r²SCAN run on Fe₁₃Ge₂ [C2/m], wavelength: 633, thickness: 10 finished: colour coordinate b* = 5, chroma √(a*² + b*²) = 5, solar absorptivity of a planar surface = 38 %, visible light transmission (VLT) at 10 nm film thickness = 26 %, hyperbolic bandwidth = 0.00 eV, reflectance contrast between polarisations at 633 nm = 1 points
r2SCAN+U run on olivine-type LiScGeO₄, (121) face finished: surface energy = 1.17 J/m^2
r²SCAN run on ordered CuGaTe₀.₅Se₁.₅ [C2], (101) face finished: surface energy = 0.43 J/m^2
r²SCAN run on zinc-blende BP [F-43m] finished: ΔE_f = -0.48 eV atom⁻¹ [observed: formation enthalpy = -115 kJ/mol (give or take 0.024, from β-rhombohedral boron and white phosphorus, at 298 K, by fluorine combustion calorimetry)]
r2SCAN+rVV10 run on Cu₂MgSiSe₃S [Cm], (001) face finished: surface energy = 0.49 J/m^2
r²SCAN run on MnFeGa [Pnma] finished: magnetic moment per atom = 1.91 μB per atom
Ziman's formula (on r2SCAN's electron-phonon coupling, with PBEsol's spin-orbit correction) run on Zr₂TaC [R-3m] finished: phonon-limited temperature coefficient of resistivity α (300 K) = 0.355 % per K
r²SCAN run on Ti₃MoC₃ [Cmcm] finished: D_calc = 5.81 g/cm3, energy relative to competing phases = 81 meV per atom, cohesive energy per atom = 6.83 eV atom⁻¹, total DOS at the Fermi energy = 0.28 per eV per atom
linear response in r2SCAN run on NdRh3B2 [P6/mmm] finished: λ_ep (r2SCAN, with any SOC correction) = 0.71
r2SCAN+rVV10 run on SrAl₂Sb₂O₇ [R32] finished: magnetic moment per atom = 0.00 μB per atom
Boltzmann equation in r2SCAN run on CaFeO₄ [P2/c] (remark: without scattering by spins) finished: ratio of largest to smallest principal lattice thermal conductivity at 300 K from the phonon Boltzmann equation at the r²SCAN level = 2.63, minimum over directions of the lattice thermal conductivity κ_l at 300 K from r2SCAN Boltzmann transport = 2.06 W/(m·K), mean κ_lat at T = 300 K obtained by solving the phonon Boltzmann equation with r2SCAN force constants = 3.56 W/(m·K), r2SCAN orientationally averaged lattice thermal conductivity κ_lat for 50 nm grains at 300 K = 2.6 W/(m·K)
r²SCAN run on YPdTl [P-62m] finished: cell volume per atom = 22.1 Å^3/atom [observed: volume = 21.67 Å³/atom (diffraction)]
ensemble Monte Carlo (on r2SCAN's valleys corrected by HSE06, with an input set by hand) run on MgGeAs2 [I-42d], bands: hse06, direction: fastest, kelvin: 300, field: 100, length: 50, deformation: 0.5 (remark: with an input chosen by hand) finished: peak drift velocity v_p of electrons = 1.50 10⁷ cm/s, field required for 90% of maximum electron velocity = 4.8 kV/cm, field E_peak of maximum electron drift velocity = 6.6 kV/cm, electron velocity roll-off from the peak field E_p to 2E_p = 42 %, v_drift (electrons, F = 100 kV/cm) = 0.53 10⁷ cm/s, electron ⟨E⟩ at 100 kV/cm = 0.441 eV
r²SCAN run on Zn₄OS₃ [P-43m] finished: cell volume per atom = 17.4 Å^3/atom
PBEsol run on half-Heusler MgCuBi finished: bulk modulus K = 65 GPa
r2SCAN+rVV10 run on WTe3O12 [P-1] finished: κ_lat along the a axis at 300 K from the phonon Boltzmann equation in r2SCAN = 33.55 W/(m·K), lattice thermal conductivity along the b axis at 300 K (BTE, r2SCAN) = 39.56 W/(m·K), κ_ph ∥ c (300 K, BTE, r2SCAN) = 33.36 W/(m·K), Λ at κ_cum/κ_L = 0.5 (r2SCAN phonon BTE, 300 K) = 66.6 nm, isotopically pure average lattice thermal conductivity at 300 K (r2SCAN, BTE) = 36.03 W/(m·K), 4ph scattering rate Γ_4ph normalised by the total rate for heat-carrying modes at 300 K (BTE with r2SCAN force constants) = 3.0 %
r²SCAN run on La₅As₄S [Immm] finished: ΔE_f = -1.98 eV atom⁻¹
perturbation theory (r2SCAN) run on GaS₂ [P-1], temperature: 900, bands: hse06, carriers: electrons, doping: 19 finished: ε_∞ used in AMSET = 4.9
r2SCAN+rVV10 run on Ti3InN [Pm-3m] finished: bulk modulus K = 156 GPa
r²SCAN run on Ti3CN2 [P-3m1] finished: ΔE_f = -1.65 eV atom⁻¹
r2SCAN+DMFT at 600 K with a fixed double counting, paramagnetic, with an assumed rate for phonons run on MnRu₃ [P6₃/mmc] (remark: with mostly assumed scattering) finished: DMFT-calculated specific electrical resistance at 600 K = 16 uOhm cm, DMFT Seebeck coefficient at 600 K = -12 μV K⁻¹
HSE06, on the structure from r2SCAN+rVV10, of the electrons alone, at long wavelengths run on BaTeO₃ [P2₁/m] finished: optical birefringence from the HSE06 hybrid functional = 0.154, HSE06 refractive index = 1.888
r²SCAN run on KGaH₄ [Pnma] finished: cell volume per atom = 14.8 Å^3/atom [observed: volume = 15.26 Å³/atom (diffraction)]
HSE06 run on AlCrW₂O₈ [Cm], temperature: 300 (remark: without scattering by spins) finished: HSE06 BTE lattice thermal conductivity κ_L in the best-conducting direction at 300 K = 46.18 W/(m·K), κ_L,avg (300 K, isotopically pure, BTE, HSE06) = 31.91 W/(m·K), a-axis lattice thermal conductivity at 300 K (BTE, HSE06) = 25.02 W/(m·K), κ_ph,b (300 K, HSE06 BTE) = 46.18 W/(m·K), HSE06 κ_ph(300 K) along the crystallographic c axis from the Peierls–Boltzmann equation = 23.09 W/(m·K)
r2SCAN, of the electrons alone, at long wavelengths run on ordered BiSbTe₁.₅Se₁.₅ [R3m] finished: n_max − n_min = 1.163, optical index n = 4.736
HSE06, on the structure from r2SCAN, of the electrons alone, at long wavelengths run on double perovskite Sr₂GdRuO₆ finished: optical index n = 2.214, n_max − n_min = 0.015
r2SCAN+rVV10 run on Li2MgF4 [P4122], (110) surface finished: surface energy = 0.74 J/m^2
HSE06 run on wurtzite ZnTe [P6₃mc] finished: HSE06 BTE lattice thermal conductivity κ_L in the best-conducting direction at 300 K = 15.43 W/(m·K)
r2SCAN+D4 run on delta-GaSe finished: cell volume per atom = 24.7 Å^3/atom [observed: volume = 24.41 Å³/atom (diffraction)]
r²SCAN run on MnAl4 [I4/m], (121) surface finished: surface energy = 0.96 J/m^2
r2SCAN's bands fitted to HSE06's (with spin-orbit coupling) run on CuHg₂AlTe₄ [I-4], temperature: 300, bands: hse06, carriers: holes, doping: 19 finished: HSE06+SOC band gap of the bands used = 0.80 eV
derived from AMSET without the carriers' screening of phonons (r2SCAN's bands fitted to HSE06's, with spin-orbit coupling), and from the phonons' Boltzmann equation (r2SCAN) run on ordered Mg₀.₇₅Zn₀.₂₅Te [P-43m] finished: peak p-type ZT at 900 K with the lattice thermal conductivity scaled from 300 K = 0.285